At the PET-OMAD-S (machine-learned potential) level, Ti₃Ta (Pmmn) (remark: doubtful: it relaxed to a cell whose proportions differ from the given one's by over 8%) shows a heat of formation of 0.0 eV atom⁻¹.
According to SevenNet-0 (machine-learned potential), Pd₂Pt₂NiCu₃ (P4mm) (superlattice period 1 + 1) has a bulk modulus of 188 GPa.
At the r²SCAN+SOC level, HgZn2SeTe2 (C222) (remark: doubtful: it includes the strain energy of another functional's geometry) shows a heat of formation of -0.4 eV atom⁻¹.
At the HSE06 level, Zr₂HfGeO₈ (I-4) (superlattice period 1 + 1) shows an optical transition energy (median) of 10.48 eV.
According to GW (G₀W₀@HSE06), GeSeS (P-4m2) (superlattice period 2 + 2) has a strong-absorption onset (α = 10 μm⁻¹) of 4.171 eV, a reflectance at 589 nm of 20.45 %, a refractive index n (λ = 589 nm) of 2.651, an extinction coefficient k at 589 nm of 0.035, a refractive index n (λ = 193 nm) of 3.123 and an extinction coefficient k at 193 nm of 1.845.
According to HISS, Ni₂AlSiGe₂ (P1) has an electronic DOS in a window of about ±0.4 eV centered on the Fermi energy of 0.170 states/eV per atom.
At the SevenNet-0 (machine-learned potential) level, Fe₃CuBi₄Te₄ (Pm) (remark: not the ground state; doubtful: it relaxed to a cell whose proportions differ from the given one's by over 8%) shows a Voigt–Reuss–Hill shear modulus of 5.20 GPa, a polycrystalline Young's modulus (Hill) of 14.57 GPa, a highest Gamma-point phonon wavenumber of the calculated cell of 238.0 cm^-1, an isotropic Poisson ratio (VRH) of 0.400, a polycrystalline longitudinal sound velocity of 2.140 km s⁻¹ and a polycrystalline transverse sound velocity of 0.874 km s⁻¹.
According to PET-OMat-S (machine-learned potential), Sc₂Co₃Ir₃B₄ (P6/mmm) (superlattice period 2 + 2) has a volume of 12 Å³/atom.
According to SevenNet-0 (machine-learned potential), HfFeZn2Ag2 (Imm2) (1 + 1 superlattice) has a highest Gamma-point phonon wavenumber of the calculated cell of 340.1 cm^-1.
At the PET-MAD-S 1.6 (machine-learned potential) level, VWB4 (Pmma) (2 + 2 superlattice) shows a Voigt–Reuss–Hill shear modulus of 167.4 GPa, a polycrystalline Young's modulus (Hill) of 411.2 GPa, an isotropic Poisson ratio (VRH) of 0.229, a polycrystalline longitudinal sound velocity of 7.140 km s⁻¹, a polycrystalline transverse sound velocity of 4.235 km s⁻¹ and a Debye temperature derived from elastic moduli of 691.2 K.
According to PET-OMAD-S (machine-learned potential), AgIn₃As₂Se₂ (P-4m2) has a second-order elastic constant C44 of 26.16 GPa, a highest Gamma-point phonon wavenumber of the calculated cell of 219.2 cm^-1, an isotropic Poisson ratio (VRH) of 0.337, a polycrystalline longitudinal sound velocity of 3.703 km s⁻¹, a polycrystalline transverse sound velocity of 1.837 km s⁻¹ and a Debye temperature derived from elastic moduli of 202.6 K.
Experiment gives Ni3Sn (P63/mmc) a formation enthalpy of -24.6 kcal/mol (MgCd3 type, 298 K). At the PET-OMat-S (machine-learned potential) level, D019 Ni₃Sn shows a heat of formation of -0.2 eV atom⁻¹.
According to r2SCAN, Cs₂AuCuTeSe (Cm) (superlattice period 1 + 1) has a volume of 41 Å³/atom.
According to BEEF-vdW, a freestanding sheet of GaTeSiAs (remark: doubtful: it includes the strain energy of another functional's geometry) has a heat of formation of -0.1 eV atom⁻¹.
According to AM05, MoPdNi₂Ge₂ (P4mm) (remark: doubtful: it includes the strain energy of another functional's geometry) has a heat of formation of -0.3 eV atom⁻¹.
At the SevenNet-0 (machine-learned potential) level, Nb₃Co (Pm-3n) shows a bulk modulus of 202 GPa.
According to LDA, a freestanding sheet of PbSnSe₂ (parallel-stacked bilayer, Pb on top of Sn) (remark: doubtful) has a work function φ of 5.5 eV.
According to r2SCAN, Lu₃PbC (Pm-3m) has an electronic DOS in a window of about ±0.4 eV centered on the Fermi energy of 0.399 states/eV per atom.
At the PET-OMat-S (machine-learned potential) level, TiCuAu (P6/mmm) (superlattice period 1 + 1) shows a heat of formation of -0.2 eV atom⁻¹.
According to MACE-MPA-0 (machine-learned potential), FeCoGaGe (P4/mmm) (superlattice period 2 + 2) has a bulk modulus of 169 GPa.
Measurements on SnS2 (P-3m1) find a formation enthalpy of -167 kJ/mol, or -0.577 eV/atom (298 K). According to PBEsol, SnS₂ (Fd-3m) has a heat of formation of -0.4 eV atom⁻¹.
According to SCAN+rVV10, MoSe2F (R-3m) (remark: doubtful: it includes the strain energy of another functional's geometry) has a heat of formation of -0.5 eV atom⁻¹.
According to r2SCAN, Hf2Ir3Ni3 (Pmmm) has an a of 3.853 Å, a b of 3.869 Å, a c of 7.561 Å, a density of 16.35 g cm⁻³, a mean NN distance of 2.690 Å and an avg. distance from Hf to its 12 NNs of 2.711 Å.
At the r2SCAN level, TiCo₃ (I4/mmm) (remark: doubtful: it includes the strain energy of another functional's geometry) shows a heat of formation of -0.2 eV atom⁻¹.
According to rVV10, ordered Zr₀.₅Ti₀.₅Se₂ (C2/m) has a heat of formation of -1.2 eV atom⁻¹.
When SrSiO3 (C2/c) is measured, the volume is 14.92 Å³/atom (293 K, diffraction). At the rigid-ion Morse (force field) level, cubic perovskite SrSiO₃ shows a volume of 10 Å³/atom.
At the r2SCAN level, ScTiGa (P4/nmm) shows a net magnetization of 0.3 μB/atom.
According to TM, Ni₃C (R-3c) (remark: doubtful: the average over energy may be far from the value at the Fermi level itself, and can even change the other way) has an electronic DOS in a window of about ±0.4 eV centered on the Fermi energy of 0.626 states/eV per atom.
Measurements on CoGe2 (phase not stated) find a band gap of 0 eV (metallic, no gap). At the HSE06 level, CoGe₂ (I4/mcm) shows a computed E_gap of 0.0 eV.
According to LDA, WB₄ (Immm) has an electronic DOS in a window of about ±0.4 eV centered on the Fermi energy of 0.098 states/eV per atom.
At the HSE06 level, IrPtSi₂ (P2₁/c) (superlattice period 2 + 2) shows an electronic DOS in a window of about ±0.4 eV centered on the Fermi energy of 0.118 states/eV per atom.
At the LDA level, a freestanding sheet of Te₂As₂S (parallel-stacked bilayer, Te on top of S) shows an ionisation energy of 5.1 eV.